Formula, Symmetry, Method, Magnetic moment [μB/atom], observed
trigonal Mg₂EuSb₂, P-3m1, r2SCAN+rVV10, 0.0, "saturation moment per atom = 1.4 μB (trigonal CaAl2Si2-type, single crystal, in a saturating field, 1.8 K, isothermal magnetization up to 5.5 T)"